Computed values

We ran DFT (r2SCAN) on Al$_{2}$TaNbO$_{8}$ (Pnc2, No. 30) (+1.5% (100) biaxial strain) and found that its a-axis length is 4.700 angstrom, its b is 4.544 angstrom, its unit-cell edge length c is 11.46 angstrom, its crystal density is 6.183 g/cm³, its mean nearest-neighbour (NN) spacing is 1.888 angstrom and its d$_{min}$(Al–first shell) is 1.873 angstrom. We ran DFT-LDA on ordered Hf$_{0.5}$Zr$_{0.5}$As$_{2}$ (Pmn2$_{1}$, No. 31) (-1.5% (100) biaxial strain) and found that its a-axis length is 3.684 angstrom, its b is 6.613 angstrom, its unit-cell edge length c is 8.768 angstrom, its crystal density is 8.853 g/cm³, its mean nearest-neighbour (NN) spacing is 2.667 angstrom and its d$_{min}$(Zr–first shell) is 2.690 angstrom. We ran DFT (PBE) on Ni$_{20}$B$_{6}$Sn$_{3}$ (Fm-3m, No. 225) and found that its a-axis length is 10.67 angstrom. Experimentally, Ni20B6Sn3 (Fm-3m) has a = 10.598 Å (diffraction). When WMo2S6 (Cm) (-1.5% uniaxial strain along [010]) is calculated with PBE+D3(BJ), the a-axis length is 12.19 angstrom, the b is 3.107 angstrom, the unit-cell edge length c is 9.450 angstrom, the crystal density is 6.134 g/cm³, the mean nearest-neighbour (NN) spacing is 2.394 angstrom and the d$_{min}$(Mo–first shell) is 2.391 angstrom. When ordered Mo$_{0.75}$W$_{0.25}$Se$_{2}$ (Imm2, No. 44) is calculated with PBE+D3(BJ), the a-axis length is 3.279 angstrom, the b is 25.47 angstrom, the unit-cell edge length c is 5.680 angstrom, the crystal density is 7.723 g/cm³, the mean nearest-neighbour (NN) spacing is 2.529 angstrom and the d$_{min}$(Se–first shell) is 2.528 angstrom. We ran DFT-LDA on MnNi$_{2}$Ge$_{2}$ (Cmcm, No. 63) (-2% (100) biaxial strain) (remark: doubtful) and found that its a-axis length is 4.036 angstrom, its b is 6.537 angstrom, its unit-cell edge length c is 9.424 angstrom, its crystal density is 8.485 g/cm³, its mean nearest-neighbour (NN) spacing is 2.293 angstrom and its d$_{min}$(Mn–first shell) is 2.493 angstrom. We ran DFT (r2SCAN) on SnPb$_{2}$Si$_{3}$Ge$_{6}$ (P31m, No. 157) and found that its a-axis length is 7.191 angstrom, its unit-cell edge length c is 6.906 angstrom, its crystal density is 5.655 g/cm³, its mean nearest-neighbour (NN) spacing is 2.516 angstrom, its d$_{min}$(Pb–first shell) is 2.647 angstrom and its longest Pb bond length in the first coordination shell is 2.678 angstrom. When Zn2SSe (Cm) is calculated with DFT (PBEsol), the a-axis length is 12.88 angstrom, the b is 3.885 angstrom, the unit-cell edge length c is 6.730 angstrom, the crystal density is 4.844 g/cm³, the mean nearest-neighbour (NN) spacing is 2.349 angstrom and the lattice angle β of the conventional cell is 100.1 degrees. We ran PBE+D3(BJ) on SnReS$_{3}$Se (P3m1, No. 156) and found that its a-axis length is 3.446 angstrom, its unit-cell edge length c is 23.68 angstrom, its crystal density is 6.550 g/cm³ and its mean nearest-neighbour (NN) spacing is 2.519 angstrom. We ran DFT (PBEsol) on Ag$_{2}$Se (I4/mmm, No. 139) and found that its a-axis length is 4.454 angstrom, its unit-cell edge length c is 6.270 angstrom, its crystal density is 7.868 g/cm³ and its mean nearest-neighbour (NN) spacing is 2.723 angstrom. In the lab, Ag2Se (α, orthorhombic, P212121) shows a density of 8.25 g/cm³ (pycnometric). We ran DFT (r2SCAN) on wurtzite AlAs (P6$_{3}$mc, No. 186) and found that its a-axis length is 4.006 angstrom, its unit-cell edge length c is 6.588 angstrom, its crystal density is 3.697 g/cm³, its mean nearest-neighbour (NN) spacing is 2.456 angstrom and its smallest separation between any aluminum atom and another atom is 2.456 angstrom. In the lab, AlAs (F-43m) shows a density of 3.7 g/cm³. When ordered WSe$_{1.25}$Te$_{0.75}$ (Cm, No. 8) is calculated with PBE+D3(BJ), the a-axis length is 27.11 angstrom, the b is 3.361 angstrom, the unit-cell edge length c is 5.800 angstrom, the crystal density is 9.696 g/cm³, the mean nearest-neighbour (NN) spacing is 2.580 angstrom and the lattice angle β of the conventional cell is 101.3 degrees. We ran DFT (PBE) on NiCu$_{2}$Zn (P4/mmm, No. 123) and found that its a-axis length is 3.605 angstrom, its unit-cell edge length c is 3.710 angstrom, its crystal density is 8.650 g/cm³ and its mean nearest-neighbour (NN) spacing is 2.549 angstrom. In the lab, it shows a = 3.635, c = 3.635 Å. When ScGa2AlO6 (Cm) (+4.5% biaxial strain in the (001) plane) is calculated with DFT-LDA, the a-axis length is 12.76 angstrom, the b is 3.171 angstrom, the unit-cell edge length c is 5.674 angstrom, the crystal density is 4.589 g/cm³, the mean nearest-neighbour (NN) spacing is 1.872 angstrom and the d$_{min}$(Al–first shell) is 1.920 angstrom. We ran DFT (r2SCAN) on Cu5NiSn2 (Pmm2) (+1.2% uniaxial strain along [001]) and found that its a-axis length is 4.276 angstrom, its b is 5.319 angstrom, its unit-cell edge length c is 4.858 angstrom, its crystal density is 9.227 g/cm³, its mean nearest-neighbour (NN) spacing is 2.598 angstrom and its d$_{min}$(Cu–first shell) is 2.559 angstrom. We ran DFT (PBEsol) on CaCu5-type LaCo$_{5}$ ([1-100] axis strained uniaxially by -0.5%) and found that its a-axis length is 4.912 angstrom, its unit-cell edge length c is 3.930 angstrom, its crystal density is 8.736 g/cm³, its mean nearest-neighbour (NN) spacing is 2.491 angstrom, its d$_{min}$(Co–first shell) is 2.416 angstrom and its longest Co bond length in the first coordination shell is 2.470 angstrom. As measured, unstrained LaCo5 (P6/mmm) has a = 5.109, c = 3.97 Å (diffraction) and a density of 8.03 g/cm³ (approximate). We ran DFT (r2SCAN) on CdZnS2 (Ima2) (-3% biaxial strain in the (100) plane) and found that its a-axis length is 8.203 angstrom, its b is 7.764 angstrom, its unit-cell edge length c is 10.90 angstrom, its crystal density is 4.630 g/cm³, its mean nearest-neighbour (NN) spacing is 2.359 angstrom and its d$_{min}$(S–first shell) is 2.288 angstrom. We ran DFT (PBE) on ZrTi$_{4}$V$_{2}$N$_{7}$ (R3m, No. 160) (+2% (0001) biaxial strain) and found that its a-axis length is 3.074 angstrom, its unit-cell edge length c is 50.90 angstrom, its crystal density is 5.773 g/cm³, its mean nearest-neighbour (NN) spacing is 2.135 angstrom, its d$_{min}$(Ti–first shell) is 2.130 angstrom and its longest Ti bond length in the first coordination shell is 2.158 angstrom. When InAl5As6 (P3m1) is calculated with DFT (PBEsol), the a-axis length is 4.064 angstrom, the unit-cell edge length c is 19.92 angstrom, the crystal density is 4.075 g/cm³, the mean nearest-neighbour (NN) spacing is 2.468 angstrom, the d$_{min}$(In–first shell) is 2.563 angstrom and the longest In bond length in the first coordination shell is 2.626 angstrom. We ran DFT (r2SCAN) on Si$_{2}$GeP$_{4}$ (P2$_{1}$/m, No. 11) and found that its a-axis length is 9.777 angstrom, its b is 3.687 angstrom, its unit-cell edge length c is 9.820 angstrom, its crystal density is 2.714 g/cm³, its mean nearest-neighbour (NN) spacing is 2.242 angstrom and its lattice angle β of the conventional cell is 119.1 degrees. When Ba3HfTi2O9 (Pmm2) is calculated with DFT (r2SCAN), the a-axis length is 4.061 angstrom, the b is 12.07 angstrom, the unit-cell edge length c is 4.131 angstrom, the crystal density is 6.806 g/cm³ and the mean nearest-neighbour (NN) spacing is 2.124 angstrom. When LuYZrTa (Pmm2, No. 25) (at 2 GPa) is calculated with DFT (r2SCAN), the a-axis length is 3.228 angstrom, the b is 5.109 angstrom, the unit-cell edge length c is 5.836 angstrom, the crystal density is 9.248 g/cm³, the mean nearest-neighbour (NN) spacing is 3.077 angstrom and the d$_{min}$(Zr–first shell) is 2.998 angstrom. We ran DFT (PBE) on Cu$_{2}$InAlO$_{4}$ (P-3m1, No. 164) ([0001] axis strained uniaxially by -0.5%) and found that its a-axis length is 3.116 angstrom, its unit-cell edge length c is 11.61 angstrom, its crystal density is 5.661 g/cm³, its mean nearest-neighbour (NN) spacing is 1.915 angstrom, its d$_{min}$(In–first shell) is 2.154 angstrom and its longest In bond length in the first coordination shell is 2.154 angstrom. We ran DFT (PBEsol) on AuBiZr2O6 (P4/mmm) (at 3 GPa) and found that its a-axis length is 4.001 angstrom, its unit-cell edge length c is 8.338 angstrom, its crystal density is 8.515 g/cm³, its mean nearest-neighbour (NN) spacing is 2.185 angstrom, its d$_{min}$(Zr–first shell) is 2.035 angstrom and its longest Zr bond length in the first coordination shell is 2.105 angstrom. When a free-standing 2D crystal of Ti$_{4}$N$_{4}$Cl$_{3}$Br is calculated with DFT (PBEsol), the a-axis length is 6.515 angstrom, the b is 7.839 angstrom, the mean nearest-neighbour (NN) spacing is 2.147 angstrom and the height difference Δz between the highest and lowest atoms is 5.323 angstrom. When Mg$_{2}$InAl$_{3}$O$_{8}$ (R-3m, No. 166) is calculated with DFT (PBEsol), the a-axis length is 5.813 angstrom, the unit-cell edge length c is 14.84 angstrom, the crystal density is 4.272 g/cm³, the mean nearest-neighbour (NN) spacing is 1.952 angstrom, the d$_{min}$(O–first shell) is 1.922 angstrom and the longest O bond length in the first coordination shell is 2.128 angstrom. We ran DFT (r2SCAN) on CsHgBr$_{3}$ (Pm-3m, No. 221) and found that its a-axis length is 5.610 angstrom, its crystal density is 5.392 g/cm³, its mean nearest-neighbour (NN) spacing is 3.037 angstrom, its d$_{min}$(Hg–first shell) is 2.805 angstrom and its longest Hg bond length in the first coordination shell is 2.805 angstrom. Experimentally, it has a = 5.77 Å (perovskite). When Mg$_{2}$ScTa (Pmm2, No. 25) (+1% (001) biaxial strain) is calculated with DFT (PBEsol), the a-axis length is 2.930 angstrom, the b is 5.328 angstrom, the unit-cell edge length c is 5.205 angstrom, the crystal density is 5.610 g/cm³, the mean nearest-neighbour (NN) spacing is 2.920 angstrom and the d$_{min}$(Ta–first shell) is 2.930 angstrom. When LaFeS3 (R3m) (at 1.5 GPa) is calculated with DFT (PBE), the a-axis length is 6.474 angstrom, the unit-cell edge length c is 7.954 angstrom, the crystal density is 5.020 g/cm³, the mean nearest-neighbour (NN) spacing is 2.376 angstrom, the d$_{min}$(Fe–first shell) is 2.212 angstrom and the longest Fe bond length in the first coordination shell is 2.421 angstrom. We ran DFT (PBEsol) on Y$_{2}$ScAlO$_{6}$ (P-6m2, No. 187) (at 1.5 GPa) and found that its a-axis length is 3.500 angstrom, its unit-cell edge length c is 11.70 angstrom, its crystal density is 4.626 g/cm³, its mean nearest-neighbour (NN) spacing is 2.003 angstrom, its d$_{min}$(Y–first shell) is 2.249 angstrom and its longest Y bond length in the first coordination shell is 2.264 angstrom. We ran DFT (PBEsol) on Ta$_{2}$NS (Amm2, No. 38) ([010] axis strained uniaxially by -1.2%) and found that its a-axis length is 5.944 angstrom, its b is 9.050 angstrom, its unit-cell edge length c is 6.106 angstrom, its crystal density is 12.38 g/cm³, its mean nearest-neighbour (NN) spacing is 2.161 angstrom and its d$_{min}$(N–first shell) is 1.981 angstrom. When Si$_{3}$GeN$_{4}$SeO (P1, No. 1) (ordered P1 structure with 54% unlike-atom pairs) is calculated with DFT (PBEsol), the a-axis length is 4.908 angstrom, the b is 5.553 angstrom, the unit-cell edge length c is 5.644 angstrom, the crystal density is 3.818 g/cm³ and the mean nearest-neighbour (NN) spacing is 1.766 angstrom.